Calculated properties

[PBE] Ti₃ScN₄ (Pm3̄m), neutral interstitial N (Nᵢ), cell size N_atoms = 32: largest atomic shift in the host crystal = 0.653 Å
[PET-MAD-S 1.6 (machine-learned potential)] Li2Sn5 (P4/mbm), (100) surface, 10.2 Å film: surface energy per unit area = 0.48 J/m2
[PET-OMat-S (machine-learned potential)] Nb₂Ta₂As₄SbP₃ (Cm): K0 = 121 GPa
[PBE] AlTi₂N MAX phase: volume = 13.2 Å3/atom
[PBEsol] BaSrF4 (P4/nmm), (100) surface, 6.3 Å film: surface energy per unit area = 0.51 J/m2
[LDA] HfSeTe (P3m1), sheet, 3 layers: near-Fermi-level density of states (DOS, window half-width ≈ 0.2 eV) = 0.234 states/eV per atom
[LDA] SiO2 (Pna21), (100) surface, 10.2 Å film: electron affinity (EA) = 4.95 eV; vs experiment: SiO2 (amorphous): electron affinity = 0.9 eV (298 K)
[r2SCAN] Au₄As₅P (Cm): ΔEf = -0.05 eV atom⁻¹
[PBE] YTe (P63/mmc), (11-20) surface, 4.2 Å film: nearest-neighbor distance averaged over all atoms = 3.013 Å, slab thickness d between the centres of the outermost atoms = 2.899 Å, min. internuclear distance = 3.013 Å
[HSE06@PBE] spinel MgIn2O4 (Fd-3m): theoretical band gap = 3.25 eV
[PBEsol] TiHf₂N₃ (101̄0) surface (P3̄m1), 5.4-Å-thick slab: nearest-neighbor distance averaged over all atoms = 2.022 Å, slab thickness d between the centres of the outermost atoms = 4.200 Å, min. internuclear distance = 1.917 Å
[r2SCAN] InGa2As3 (P3m1), neutral Ga-on-As antisite (site 3 of 6), 36-atom cell, from the pure elements: E_f = 2.25 eV
[LAK] Sn₂GeSiO₈ (C2): electron effective mass = 0.47 mₑ
[HSE03] TiTa2NbO8 (Imm2) (remark: doubtful): maximum spin magnetic moment on a single atom = 0.613 Bohr magnetons
[r2SCAN+D3(BJ)] Ga₄TeSe₃ (Cm): cell parameter a = 33.28 Å, unit-cell edge length b = 3.841 Å, lattice parameter c = 6.634 Å, density = 5.130 g/cc, nearest-neighbor distance averaged over all atoms = 2.467 Å, β (conventional cell) = 100.7 degrees
[LDA] V₂NbB₃ (I4/mmm): volume = 10.2 Å3/atom
[PBE+D3(BJ)] AuMg₃ (P6₃/mmc): near-Fermi-level density of states (DOS, window half-width ≈ 0.2 eV) = 0.311 states/eV per atom
[PBEsol] YSc2Al2N5 (R3m), neutral Sc vacancy (site 1 of 2), 40-atom cell, from the pure elements: E_f = 9.77 eV
[PBE] SnMg₂SiN₄ (1 0 0) surface (I4̄), 9.5-Å-thick slab: nearest-neighbor distance averaged over all atoms = 1.873 Å, slab thickness d between the centres of the outermost atoms = 8.739 Å, min. internuclear distance = 1.722 Å
[PBEsol] wurtzite-derived β-copper gallium oxide: ΔEf = -1.21 eV atom⁻¹
[PBEsol] HfZrSi₂ (0 1 0) surface (P2₁/m), 3.8-Å-thick slab: nearest-neighbor distance averaged over all atoms = 2.556 Å, slab thickness d between the centres of the outermost atoms = 2.108 Å, min. internuclear distance = 2.414 Å
[PBEsol] WMoNa₄O₈ (F4̄3m): polycrystalline longitudinal elastic wave velocity vl = 4.699 km s⁻¹, transverse acoustic velocity vT in polycrystalline form = 2.649 km s⁻¹, Debye temperature from elastic constants = 368.6 K
[PBEsol] GaInSb₂ (P3m1), Zn-on-In substitution (Zn_In), on 1 of 9 sublattice sites: theoretical E_gap (HOMO-LUMO) = 0.000 eV
[HSE06@PBE] sphalerite (zinc sulphide), (1 1 0) surface, 9.6-Å-thick slab: electron affinity (EA) = 3.45 eV; vs experiment: electron affinity = 3.8 eV ((110) face, photoemission ionisation energy minus band gap)
[TPSS] Si₇Ge (P4̄3m), Ga-on-Ge substitution (Ga_Ge), on 1 of 4 sublattice sites: theoretical widest band gap in the vicinity of the Fermi level = 0.434 eV, theoretical E_gap (HOMO-LUMO) = 0.000 eV
[revPBE+D3(BJ)] GeSi₂N₄ (R3m), Sb-on-Ge substitution (Sb_Ge) (4-fold site), on 1 of 4 sublattice sites (remark: doubtful: it includes the strain energy of another functional's geometry): energy of substitution = 4.25 eV
[PBEsol] tetragonal zirconium oxysulfide (1 0 1) surface (P4/nmm), 9.3-Å-thick slab: electron affinity (EA) = 4.04 eV
[PBE+D2] marcasite-type ruthenium diphosphide (1 0 0) surface (Pnnm), 7.7-Å-thick slab (remark: doubtful: it includes the strain energy of another functional's geometry): surface energy per unit area = 2.88 J/m2
[PBEsol] MgSn2Br6 (P-31m), neutral Br vacancy, 27-atom cell, from the pure elements: E_f = 2.55 eV
[PBE] SnSiO4 (P21), (100) surface, 13.9 Å film: ionization potential = 8.08 eV
[PBE] Ta₃ZrC₄ (0 1 0) surface (P2₁/m), 8.0-Å-thick slab: surface energy per unit area = 3.26 J/m2
[HSE06@PBE] scheelite-type zirconium orthosilicate (1 0 1) surface, 12.9-Å-thick slab: theoretical direct band gap = 5.755 eV